Relaxed structures from a DFT study of interstitial K in CdSe (P63mc)

They can include metastable forms and reference structures, such as a clean host or a free molecule. Learned potentials proposed many of the starting structures, and made any amorphous part.

A periodic cell (Cd24KSe24, charge +1), relaxed in r2SCAN+rVV10:
49
Lattice="8.6326 0 -7.0431 -4.3163 7.476 -7.0431 4.3163 7.476 7.0431" pbc="T T T"
K 4.317 7.479 -9.419
Se 4.308 4.907 -7.954
Se 2.086 8.764 -7.962
Se 6.545 8.758 -7.946
Cd 2.108 6.212 -7.06
Cd 6.511 6.198 -7.058
Cd 4.309 10.013 -7.06
Cd 8.619 2.493 -7.016
Cd -2.15 6.232 -7.011
Cd 6.469 13.682 -7.023
Se 4.132 2.581 -4.489
Se 8.669 9.762 -4.485
Se 0.179 10.087 -4.484
Se 8.643 2.457 -4.372
Se -2.18 6.247 -4.367
Se 6.485 6.187 -4.436
Se 2.124 6.258 -4.438
Se 4.368 9.999 -4.44
Se 6.512 13.724 -4.379
Cd 6.232 1.401 -3.663
Cd 4.288 5.051 -3.562
Cd 2.248 8.729 -3.56
Cd 6.453 8.668 -3.564
Cd -1.889 8.859 -3.632
Cd 8.638 12.165 -3.64
Cd -0.012 4.988 -3.534
Cd 8.654 4.965 -3.54
Cd 4.335 12.489 -3.538
Se 2.128 1.236 -0.866
Se 0.017 4.962 -0.896
Se 4.307 5.017 -0.932
Se 8.633 5.004 -0.902
Se 2.195 8.701 -0.931
Se 6.435 8.694 -0.934
Se 10.803 8.696 -0.863
Se 0.013 12.482 -0.868
Se 4.289 12.451 -0.9
Cd 4.247 2.55 -0.065
Cd 8.599 9.875 -0.075
Cd 0.091 9.99 -0.07
Cd 2.153 6.229 -0.018
Cd 6.465 6.221 -0.024
Cd 4.315 9.967 -0.018
Se 2.175 6.195 2.621
Se 6.508 6.26 2.615
Se 4.291 9.983 2.622
Cd 4.361 5.063 3.541
Cd 2.227 8.655 3.548
Cd 6.402 8.714 3.544

A periodic cell (Cd48KSe48, charge +1), relaxed in r2SCAN+rVV10:
97
Lattice="0 0 14.0861 12.9489 7.476 0 0 14.9521 0" pbc="T T T"
Cd 0.005 2.491 0.036
Cd 2.163 13.706 0.038
Cd 10.795 21.18 0.034
Se 2.17 6.179 2.641
Se 6.52 6.258 2.641
Se 0.012 9.75 2.563
Se 4.277 9.987 2.642
Se 8.449 10.074 2.562
Se 6.439 13.737 2.642
Se 10.79 13.654 2.641
Se 8.688 17.463 2.641
Se 4.509 17.553 2.564
Se 0.011 2.44 2.695
Se 2.12 13.729 2.697
Se 10.841 21.208 2.693
Cd 10.535 8.88 3.41
Cd 0.004 12.15 3.422
Cd 2.437 16.345 3.428
Cd 0.005 4.956 3.521
Cd 4.364 5.051 3.546
Cd 2.205 8.649 3.547
Cd 6.401 8.722 3.546
Cd 4.299 12.472 3.522
Cd 8.593 12.525 3.542
Cd 10.766 16.127 3.54
Cd 6.562 16.204 3.542
Cd 8.663 19.95 3.519
K 0.004 14.952 4.694
Se 0.001 4.995 6.161
Se 4.329 4.996 6.177
Se 2.167 8.704 6.177
Se 6.459 8.723 6.177
Se 10.713 8.767 6.163
Se 0 12.369 6.169
Se 4.329 12.453 6.162
Se 8.622 12.474 6.173
Se 2.238 16.241 6.172
Se 6.495 16.201 6.173
Se 10.788 16.18 6.173
Se 8.623 19.929 6.159
Cd 2.162 6.218 7.059
Cd 6.483 6.236 7.059
Cd 10.749 6.21 7.076
Cd 0.002 9.884 7.092
Cd 4.308 9.969 7.06
Cd 8.563 10.01 7.09
Cd 12.946 10.011 7.077
Cd 2.198 13.68 7.078
Cd 6.469 13.714 7.057
Cd 10.788 13.695 7.057
Cd 8.647 17.445 7.056
Cd 4.392 17.483 7.093
Se 0.002 2.481 9.706
Se 2.153 6.217 9.693
Se 6.49 6.229 9.692
Se 10.801 6.234 9.704
Se 0.003 9.961 9.72
Se 4.312 9.979 9.693
Se 8.63 9.97 9.719
Se 2.152 13.71 9.706
Se 6.463 13.706 9.692
Se 10.799 13.694 9.691
Se 4.324 17.445 9.721
Se 8.643 17.454 9.69
Cd 0.001 4.975 10.583
Cd 4.325 4.998 10.558
Cd 2.17 8.707 10.558
Cd 6.461 8.72 10.556
Cd 10.789 8.723 10.59
Cd 0.001 12.455 10.588
Cd 4.312 12.464 10.584
Cd 8.627 12.475 10.557
Cd 2.164 16.199 10.588
Cd 6.495 16.196 10.558
Cd 10.784 16.183 10.558
Cd 8.642 19.938 10.582
Se 0.004 4.969 13.227
Se 4.327 5.006 13.198
Se 2.179 8.703 13.198
Se 6.455 8.716 13.196
Se 10.798 8.719 13.239
Se 0.005 12.463 13.238
Se 4.308 12.466 13.228
Se 8.629 12.483 13.196
Se 2.159 16.195 13.238
Se 6.502 16.193 13.198
Se 10.78 16.179 13.197
Se 8.649 19.942 13.226
Cd 0.006 9.941 13.999
Cd 8.612 9.981 13.997
Cd 4.343 17.456 14
Cd 2.162 6.221 14.081
Cd 6.485 6.233 14.08
Cd 4.313 9.971 14.081
Cd 6.471 13.711 14.081
Cd 10.794 13.697 14.08
Cd 8.646 17.447 14.08

A periodic cell (Cd24KSe24, charge +1), relaxed in HSE06:
49
Lattice="8.6326 0 -7.0431 -4.3163 7.476 -7.0431 4.3163 7.476 7.0431" pbc="T T T"
K 4.317 7.479 -9.419
Se 4.308 4.907 -7.954
Se 2.086 8.764 -7.962
Se 6.545 8.758 -7.946
Cd 2.108 6.212 -7.06
Cd 6.511 6.198 -7.058
Cd 4.309 10.013 -7.06
Cd 8.619 2.493 -7.016
Cd -2.15 6.232 -7.011
Cd 6.469 13.682 -7.023
Se 4.132 2.581 -4.489
Se 8.669 9.762 -4.485
Se 0.179 10.087 -4.484
Se 8.643 2.457 -4.372
Se -2.18 6.247 -4.367
Se 6.485 6.187 -4.436
Se 2.124 6.258 -4.438
Se 4.368 9.999 -4.44
Se 6.512 13.724 -4.379
Cd 6.232 1.401 -3.663
Cd 4.288 5.051 -3.562
Cd 2.248 8.729 -3.56
Cd 6.453 8.668 -3.564
Cd -1.889 8.859 -3.632
Cd 8.638 12.165 -3.64
Cd -0.012 4.988 -3.534
Cd 8.654 4.965 -3.54
Cd 4.335 12.489 -3.538
Se 2.128 1.236 -0.866
Se 0.017 4.962 -0.896
Se 4.307 5.017 -0.932
Se 8.633 5.004 -0.902
Se 2.195 8.701 -0.931
Se 6.435 8.694 -0.934
Se 10.803 8.696 -0.863
Se 0.013 12.482 -0.868
Se 4.289 12.451 -0.9
Cd 4.247 2.55 -0.065
Cd 8.599 9.875 -0.075
Cd 0.091 9.99 -0.07
Cd 2.153 6.229 -0.018
Cd 6.465 6.221 -0.024
Cd 4.315 9.967 -0.018
Se 2.175 6.195 2.621
Se 6.508 6.26 2.615
Se 4.291 9.983 2.622
Cd 4.361 5.063 3.541
Cd 2.227 8.655 3.548
Cd 6.402 8.714 3.544

A periodic cell (Cd24KSe24, net moment 1 μB), relaxed in HSE06:
49
Lattice="8.6326 0 -7.0431 -4.3163 7.476 -7.0431 4.3163 7.476 7.0431" pbc="T T T"
K 4.318 7.477 -9.43
Se 4.306 4.9 -7.959
Se 2.084 8.756 -7.969
Se 6.541 8.755 -7.955
Cd 2.105 6.205 -7.056
Cd 6.51 6.196 -7.054
Cd 4.306 10.013 -7.057
Cd 8.616 2.491 -7.016
Cd -2.152 6.23 -7.012
Cd 6.466 13.683 -7.019
Se 4.121 2.592 -4.492
Se 8.667 9.75 -4.488
Se 0.199 10.1 -4.487
Se 8.647 2.449 -4.371
Se 6.489 6.182 -4.433
Se -2.187 6.257 -4.366
Se 2.121 6.263 -4.434
Se 4.376 10.005 -4.435
Se 6.523 13.729 -4.375
Cd 6.222 1.408 -3.67
Cd 8.638 12.154 -3.65
Cd 4.287 5.056 -3.561
Cd 2.255 8.732 -3.557
Cd 6.452 8.661 -3.561
Cd -1.873 8.875 -3.644
Cd -0.014 4.993 -3.534
Cd 8.656 4.962 -3.539
Cd 4.341 12.492 -3.537
Se 2.127 1.235 -0.864
Se 0.014 4.96 -0.894
Se 4.304 5.015 -0.932
Se 8.63 5.004 -0.9
Se 2.192 8.701 -0.928
Se 6.433 8.692 -0.932
Se 10.799 8.695 -0.862
Se 4.285 12.447 -0.896
Se 0.007 12.479 -0.866
Cd 4.25 2.549 -0.068
Cd 8.597 9.874 -0.074
Cd 0.085 9.985 -0.071
Cd 2.153 6.23 -0.015
Cd 6.461 6.219 -0.021
Cd 4.316 9.962 -0.014
Se 2.18 6.192 2.624
Se 6.515 6.265 2.617
Se 4.289 9.989 2.624
Cd 4.368 5.068 3.542
Cd 2.226 8.653 3.547
Cd 6.399 8.718 3.544

A periodic cell (Cd24KSe24, charge +1), relaxed in DD-RSH-CAM:
49
Lattice="8.6326 0 -7.0431 -4.3163 7.476 -7.0431 4.3163 7.476 7.0431" pbc="T T T"
K 4.318 7.477 -9.434
Se 4.307 4.909 -7.96
Se 2.09 8.756 -7.968
Se 6.534 8.752 -7.958
Cd 2.103 6.204 -7.059
Cd 6.516 6.194 -7.057
Cd 4.308 10.018 -7.059
Cd 8.617 2.49 -7.017
Cd -2.152 6.231 -7.014
Cd 6.469 13.684 -7.021
Se 4.133 2.586 -4.487
Se 8.666 9.763 -4.484
Se 0.184 10.092 -4.484
Se 8.645 2.45 -4.368
Se 6.485 6.182 -4.436
Se -2.186 6.257 -4.365
Se 2.122 6.262 -4.437
Se 4.374 10.002 -4.438
Se 6.525 13.731 -4.372
Cd 6.231 1.402 -3.667
Cd 4.286 5.053 -3.561
Cd 2.251 8.731 -3.557
Cd 6.453 8.661 -3.563
Cd -1.883 8.867 -3.645
Cd 8.641 12.165 -3.65
Cd -0.012 4.991 -3.534
Cd 8.654 4.964 -3.54
Cd 4.34 12.489 -3.538
Se 2.13 1.237 -0.862
Se 0.017 4.96 -0.893
Se 4.304 5.015 -0.931
Se 8.631 5.007 -0.898
Se 2.192 8.701 -0.929
Se 6.436 8.693 -0.934
Se 10.798 8.697 -0.86
Se 4.285 12.446 -0.897
Se 0.007 12.476 -0.863
Cd 4.253 2.548 -0.069
Cd 8.597 9.88 -0.074
Cd 0.082 9.981 -0.071
Cd 2.154 6.231 -0.015
Cd 6.46 6.221 -0.021
Cd 4.318 9.96 -0.015
Se 2.178 6.193 2.626
Se 6.514 6.264 2.619
Se 4.288 9.987 2.626
Cd 4.366 5.065 3.543
Cd 2.224 8.654 3.547
Cd 6.401 8.718 3.544

A periodic cell (Cd24KSe24, net moment 1 μB), relaxed in DD-RSH-CAM:
49
Lattice="8.6326 0 -7.0431 -4.3163 7.476 -7.0431 4.3163 7.476 7.0431" pbc="T T T"
K 4.318 7.477 -9.435
Se 4.306 4.906 -7.963
Se 2.089 8.753 -7.974
Se 6.535 8.753 -7.959
Cd 2.105 6.204 -7.056
Cd 6.511 6.196 -7.054
Cd 4.306 10.014 -7.057
Cd 8.616 2.491 -7.012
Cd -2.153 6.231 -7.008
Cd 6.467 13.684 -7.016
Se 4.117 2.595 -4.494
Se 8.667 9.745 -4.49
Se 0.203 10.102 -4.49
Se 8.648 2.443 -4.365
Se 6.489 6.18 -4.432
Se -2.192 6.26 -4.36
Se 2.119 6.264 -4.434
Se 4.378 10.006 -4.434
Se 6.528 13.732 -4.37
Cd 6.221 1.409 -3.672
Cd 8.638 12.152 -3.652
Cd 4.285 5.057 -3.561
Cd 2.256 8.733 -3.557
Cd 6.452 8.659 -3.562
Cd -1.871 8.875 -3.645
Cd -0.016 4.995 -3.534
Cd 8.656 4.959 -3.539
Cd 4.343 12.493 -3.537
Se 2.127 1.235 -0.862
Se 0.014 4.959 -0.893
Se 4.303 5.014 -0.932
Se 8.631 5.005 -0.899
Se 2.192 8.701 -0.929
Se 6.434 8.692 -0.932
Se 10.799 8.696 -0.859
Se 4.283 12.447 -0.896
Se 0.006 12.479 -0.863
Cd 4.255 2.546 -0.07
Cd 8.597 9.88 -0.076
Cd 0.081 9.982 -0.073
Cd 2.153 6.23 -0.015
Cd 6.461 6.219 -0.022
Cd 4.317 9.962 -0.015
Se 2.18 6.19 2.624
Se 6.517 6.266 2.617
Se 4.287 9.99 2.624
Cd 4.369 5.069 3.543
Cd 2.226 8.652 3.548
Cd 6.398 8.719 3.545
